* rock-salt MgSe (space group Fm-3m): HSEsol formation energy -1.44 eV per atom [measured: formation enthalpy -272 kJ/mol (NaCl type (B1), 298 K)]
* ZnCoSi2O6 (space group No. 15): r²SCAN+U net magnetic moment 0.00 μB per atom
* BiCu3Se4 (space group No. 121): HSE06 volume 23.6 Å³ per atom
* HfGeS3 (space group No. 62): HSE06 computed band gap 1.69 eV
* Th3Pt (space group No. 62): r2SCAN formation energy -0.62 eV per atom
* CaMgPt (space group Pnma): r2SCAN formation energy -0.87 eV per atom
* Mn3Co4Si (space group No. 166): r2SCAN formation energy -0.30 eV per atom
* Ti8Al (space group Cmcm), spin-orbit: if heavy: phonons alone in r²SCAN, at 300 K phonon-limited resistivity at 300 K 117.58 μΩ cm, mean free path of electrons at 300 K in r2SCAN, with any correction for spin-orbit coupling 2.0 nm
* SrSn3Te4 (space group No. 166): r²SCAN+rVV10 bulk modulus 44 GPa
* HfSnO4 (space group No. 65): HSE06 lattice thermal conductivity in its best direction at 300 K by the Boltzmann equation in HSE06 47.93 W/(m K)
* Nd3As2Se (space group No. 71): r2SCAN density 6.73 g/cm³, energy above competing phases -6 meV/atom, states at Fermi level 0.27 per eV per atom
* RhPt3 (space group No. 139): OFR2 density 19.42 g/cm³, states at Fermi level 2.02 per eV per atom
* CaNb4O10 (space group P1): r2SCAN volume 12.3 Å³ per atom
* Fe5Co6Ge (space group No. 71): r²SCAN+DMFT at 600 K with a fixed double counting resistivity's change with a tenth of the assumed scattering rate 6 %, paramagnet's power factor at 600 K by DMFT 1.9 μW/(cm K²), paramagnet's electronic thermal conductivity at 600 K by DMFT 12.0 W/(m K)
* Y3Rh4Hg (space group R-3m), (01-15) surface: r2SCAN work function 3.31 eV
* BaLaGa3O7 (space group No. 35): r2SCAN density 5.49 g/cm³, energy above competing phases -7 meV/atom, cohesive energy 5.54 eV/atom
* MgPd2Si (space group No. 62): r²SCAN+rVV10 net magnetic moment 0.00 μB per atom
* BaAu2GeSe4 (001) surface (space group No. 23): r²SCAN+rVV10 ionization potential 5.61 eV
* MgZn2S3 (110) surface (space group No. 36): r²SCAN+rVV10 surface energy 0.65 J/m²
* chalcopyrite AgGaSe2 (space group I-42d): Boltzmann equation in r²SCAN share of the lattice thermal conductivity that is tunnelling between modes at 300 K by the Boltzmann equation in r2SCAN 15.29 %, ratio of the lattice thermal conductivity in r2SCAN at 300 K in the best direction to that in the worst 1.11, lattice thermal conductivity in r2SCAN at 300 K in the worst direction 0.75 W/(m K), mean width of the phonons, as a share of their frequency, in r2SCAN at 300 K 5.1 %, mean lattice thermal conductivity at 300 K by the Boltzmann equation in r2SCAN 0.81 W/(m K) [measured: thermal conductivity 1.1 W/(m K) (295 K, earlier value)]
* V6AlSn (space group No. 123): r2SCAN bulk modulus 132 GPa
* ordered CdTe0.5S0.5 (space group No. 160): r²SCAN+rVV10 volume 29.6 Å³ per atom
* La3AlSe6 (space group No. 36): HSE06+D3 computed least direct gap 2.57 eV, density 5.45 g/cm³, energy above competing phases 52 meV/atom
* NiBe4Al (space group No. 216): r2SCAN bulk modulus 149 GPa
* Na4WO5 (space group No. 2): r²SCAN+rVV10 formation energy -2.23 eV per atom
* Sr3TaAs3O (space group No. 62): r2SCAN net magnetic moment 0.00 μB per atom
* SrAg (space group No. 63): r2SCAN computed band gap 0.00 eV
* wurtzite-kesterite Ag2ZnSiS4: HSE06, of the electrons alone, at long wavelengths birefringence 0.051, refractive index 2.317
* Co7Ni2 (space group No. 63): r2SCAN density 9.22 g/cm³, energy above competing phases 21 meV/atom, cohesive energy 4.71 eV/atom, states at Fermi level 0.75 per eV per atom
* Zr5N6 (space group No. 12): r2SCAN contrast of the reflectance between polarisations at 633 nm 7 points, mean ε2 of the transitions between bands from 800 to 2500 nm 7.3, mean absorption of a small sphere in water from 700 to 1350 nm 23.5 μm² per μm³, mean absorption of a small sphere in water from 400 to 700 nm 12.4 μm² per μm³
* ZrBi (041) surface (space group No. 63): r2SCAN work function 4.15 eV
* Zr6MnZn5 (space group No. 123): r2SCAN computed band gap 0.00 eV